Calculated properties

compound; symmetry; case; theory; remark; result; experiment
N-phase NaNbO3; -; -; HSE06; -; calculated minimum direct band gap 4.32 eV; NaNbO3 (Pbcm): smallest direct gap 4.45 eV (295 K, spectroscopic ellipsometry)
orthorhombic InSbTe3; Pnma; -; r2SCAN+rVV10; -; calculated minimum direct band gap 0.87 eV; -
monoclinic InAl2As3; Cc; -; HSE06; -; "calculated minimum direct band gap 2.05 eV; calculated band gap including spin-orbit coupling 1.94 eV"; -
monoclinic BeAl4B2O10; Pc; spin-restricted; r²SCAN; -; calculated minimum direct band gap 7.42 eV; -
orthorhombic GdAlTiO5; Pbam; -; r2SCAN+U; -; calculated minimum direct band gap 4.06 eV; -
cubic PrNiBi; F-43m; -; HSE06; 4f levels left out; "calculated minimum direct band gap 1.35 eV; calculated band gap including spin-orbit coupling 0.36 eV"; -
tetragonal CdF2·2H2O; P42/nmc; -; r2SCAN+rVV10; -; calculated minimum direct band gap 4.31 eV; -
MgWN2; P63/mmc; -; HSE06; -; calculated minimum direct band gap 2.41 eV; -
AgCu2AsS4; I-4; -; HSE06+D3; -; "calculated minimum direct band gap 1.29 eV; calculated band gap including spin-orbit coupling 1.27 eV; crystallographic density D_x 4.80 g/cc; energy above the convex hull of competing phases 29 meV per atom"; -
triclinic TiP2O7; P-1; -; HSE06; -; calculated minimum direct band gap 4.75 eV; -
triclinic CaSi4O9; P-1; -; HSE06; -; calculated minimum direct band gap 6.86 eV; -
cubic La3Sc2Al3O12; Ia-3d; -; HSE06; -; "calculated minimum direct band gap 5.36 eV; crystallographic density D_x 5.05 g/cc; energy above the convex hull of competing phases 9 meV per atom"; -